Crystal  Symmetry  Functional  Remark  Result  experimental value
K6Ba2SrTe6 (potassium barium strontium telluride)  R-3, No. 148  r2SCAN+rVV10  -  shear modulus μ 9 GPa; Young's modulus 25 GPa  -
RbTa3Mo6Si18N36  P-6  DFT (r2SCAN)  -  density 4.43 g/cm^3; E_compound − E_competing phases 12 meV/atom; cohesive energy of the solid 6.06 eV atom⁻¹; total density of states (TDOS) at E_F 0.11 per eV per atom  -
ScMgV2Al3  P-6m2  DFT (r2SCAN)  -  maximum atomic magnetic moment μ_max 1.86 μ_B; saturation magnetization 0.00 T; magnitude of the spin polarization at the Fermi level 0.00 %; FM stabilisation energy against the most favourable competing order -192.7 meV per magnetic atom  -
KNO3  R-3m, No. 166  r2SCAN+rVV10  -  volume 15 Å³ per atom  KNO3 (R3m): volume = 15.53 Å³/atom (298 K, diffraction)
YCuS2 (yttrium copper sulfide)  Pnma, No. 62  DFT (r2SCAN)  -  formation enthalpy -1.6 eV atom⁻¹  -
Ru2ZnAl2  I4mm  DFT (r2SCAN)  the magnetic order is undecided  magnetization M 0.1 Bohr magnetons per atom  -
intermetallic IrCu3  P4/nmm, No. 129  DFT (r2SCAN)  -  magnetization M 0.0 Bohr magnetons per atom  -
Li2NdAlO4 (lithium neodymium aluminum oxide)  I-42m, No. 121  hybrid DFT (HSE06)  4f levels left out  computed minimum direct band gap 6.61 eV  -
intermetallic Ag2AuSn  Pmmn, No. 59  DFT (PBEsol)  -  density 12.09 g/cm^3; E_compound − E_competing phases 14 meV/atom; total density of states (TDOS) at E_F 0.30 per eV per atom  -
CdCoS2 (cadmium cobalt sulfide)  I-42d, No. 122  r2SCAN+rVV10  -  formation enthalpy -0.6 eV atom⁻¹  -
Sr2Sc7Hf2In3C3O2  Pmm2  DFT (r2SCAN)  the magnetic order is undecided  maximum atomic magnetic moment μ_max 0.05 μ_B; saturation magnetization 0.01 T; magnitude of the spin polarization at the Fermi level 13 %  -
Sm4(HO2)(SeO4)4(OH)3·4H2O  P1, No. 1  r2SCAN+rVV10  -  self-trapping energy E_ST of a hole 1.48 eV; hole polaron level depth (ε_pol − E_VBM) 2.96 eV  -
Ca15OsO16 (calcium osmium oxide)  Im-3m, No. 229  the study of doping limits (r2SCAN, against HSE06's band edges)  -  E_CBM − E_pin for n-type doping 3.77 eV  -
rhombohedral Al4C3  -  DFT (r2SCAN)  -  magnetization M 0.0 Bohr magnetons per atom  -
Na2CaSiO4  P2_13, No. 198  hybrid DFT (HSE06)  -  computed minimum direct band gap 5.14 eV  -
ScTi3C4 (scandium titanium carbide)  R-3m, No. 166  DFT (r2SCAN)  -  formation enthalpy -0.8 eV atom⁻¹  -